Calculated properties

formula  symmetry  case  method  cell volume per atom [Å^3/atom]  expt.
AgBaAs  P-6m2  -  optB88-vdW  28.1  AgBaAs (P63/mmc): volume = 27.32 Å³/atom (diffraction)
Mg4GeSe5  I4/m, no. 87  -  r²SCAN  21.0  -
YBi3O4Se2  Amm2, no. 38  -0.5% (001) biaxial strain  GGA-PBEsol  17.8  -
HfTe  P-6m2, no. 187  -  GGA-PBEsol  22.7  -
Be2HgSSe2  Cmc21, no. 36  -  PBE0  19.3  -
FePdPt2  P4/mmm, no. 123  uniaxial strain ε = +1.5% along [110]  r²SCAN  14.7  -
TaW2B6  R-3m, no. 166  -  HISS  8.7  -
Hf3TiSe8  C2/m, no. 12  -  PET-OMAD-S (machine-learned potential)  23.4  -